Simulation summary

Q: What does r²SCAN give for Au substituting for Pd in Heusler LiPd2Ge (Fm-3m) (1 in 16)?
A: The density of states within about 0.4 eV of the Fermi energy is 0.420 states/eV per atom.

Task: estimate the MACE-MPA-0+D3(BJ) (machine-learned potential) result for H5As3O10 (P-1).
Answer: mean atomic volume 10.7 Å³ per atom
Experimentally, it has a volume of 10.29 Å³/atom (diffraction).

Task: estimate the LDA result for YGaIn4N6 (P-3m1) (remark: doubtful).
Answer: reciprocal of the direction-averaged inverse hole effective mass 1.333 mₑ

Q: What does PET-OMat-S (machine-learned potential) give for Co2NiRuSi8 (#123)?
A: The shear sound speed (polycrystalline) is 3.305 km/s and the ΘD (elastic) is 463.0 K.